Simulation summary

Calculations on beta-silver telluride (P2_1/c) ((001)-plane biaxial strain: +1.5%) with PBEsol yield a near-Fermi-level density of states (DOS, window half-width ≈ 0.4 eV) of 0.142 states/eV per atom, a strain energy of 2.502 meV/atom and a direction-averaged in-plane stress σ_ip (positive for tension) of 1.208 GPa.
Calculations on HfTaNbZrO8 (Cmm2) (+1% uniaxial strain parallel to [100]) with revPBE (remark: doubtful) yield a near-Fermi-level density of states (DOS, window half-width ≈ 0.4 eV) of 0.496 states/eV per atom.
Calculations on Zr3W2Si3 (P6_3/mcm) with PBEsol yield a near-Fermi-level density of states (DOS, window half-width ≈ 0.4 eV) of 0.540 states/eV per atom.
Calculations on Ag3CuIn8 (C222) (uniaxially strained by -2.4% along [100], zero transverse strain) with PBE yield a near-Fermi-level density of states (DOS, window half-width ≈ 0.4 eV) of 0.394 states/eV per atom and a uniaxial tensile stress (negative in compression) of -1.547 GPa.
Calculations on NbW3S4Se4 (Pm) with r2SCAN (remark: doubtful) yield a near-Fermi-level density of states (DOS, window half-width ≈ 0.4 eV) of 0.232 states/eV per atom.
Calculations on Na2KTe3 (P-62m) with LDA yield a near-Fermi-level density of states (DOS, window half-width ≈ 0.4 eV) of 0.432 states/eV per atom.
With rev-vdW-DF2, we obtain for TiTaWN3 (Pm) (at 1.5 GPa) a near-Fermi-level density of states (DOS, window half-width ≈ 0.4 eV) of 0.202 states/eV per atom.
With PBE, we obtain for W3MoGe2Si6 (C2/m) ((100)-plane biaxial strain: -2%) a near-Fermi-level density of states (DOS, window half-width ≈ 0.4 eV) of 0.166 states/eV per atom, a strain energy of 18.23 meV/atom and a direction-averaged in-plane stress σ_ip (positive for tension) of -10.64 GPa.
Calculations on Ni (Fm-3m) (spins ferromagnetic) with PBEsol yield a near-Fermi-level density of states (DOS, window half-width ≈ 0.4 eV) of 1.476 states/eV per atom, a near-E_F spin polarization of -71.05 % and a maximum atom-resolved spin moment of 0.708 μ_B. As measured, Ni (Fm-3m) has an ordered moment of 0.62 μB (for Ni, neutron scattering).
Calculations on CuVSeTe (Pmm2) with PBE yield a near-Fermi-level density of states (DOS, window half-width ≈ 0.4 eV) of 0.942 states/eV per atom and a maximum atom-resolved spin moment of 0.793 μ_B.
With PBEsol, we obtain for Fe3CoPt3Ni5 (Pmm2) ((001)-plane biaxial strain: +2%) a near-Fermi-level density of states (DOS, window half-width ≈ 0.4 eV) of 0.910 states/eV per atom, a near-E_F spin polarization of -51.93 %, a maximum atom-resolved spin moment of 2.954 μ_B, a strain energy of 8.752 meV/atom and a direction-averaged in-plane stress σ_ip (positive for tension) of 5.487 GPa.
Calculations on Sr3HfVO7 (I4mm) with PBEsol yield a near-Fermi-level density of states (DOS, window half-width ≈ 0.4 eV) of 0.221 states/eV per atom, a near-E_F spin polarization of 71.62 % and a maximum atom-resolved spin moment of 0.651 μ_B.